Calculated properties

According to DFT (PBE), Sn5Si3 (space group #215) (remark: doubtful) has a shear modulus (Hill average) of 19.60 GPa, a Young's modulus (Hill average) of 51.85 GPa, an elastic constant C11 of 71.93 GPa, an elastic constant C12 of 37.05 GPa, an elastic constant C44 of 21.19 GPa and a Poisson's ratio (Hill average) of 0.323.
At the DFT (PBE) level, CsAuC2N2 (space group #148) shows a volume of 31.5 Å³ per atom.
According to DFT (PBEsol), SnGe8Si (space group Cm) has a lowest optical phonon at the zone centre (negative if imaginary) of 50.05 cm⁻¹.
At the DFT (PBEsol) level, YTaO4 (space group #31) (remark: doubtful) shows a volume of 21.7 Å³ per atom. Experiment gives YTaO4 (P2/c) a volume of 12.22 Å³/atom (diffraction).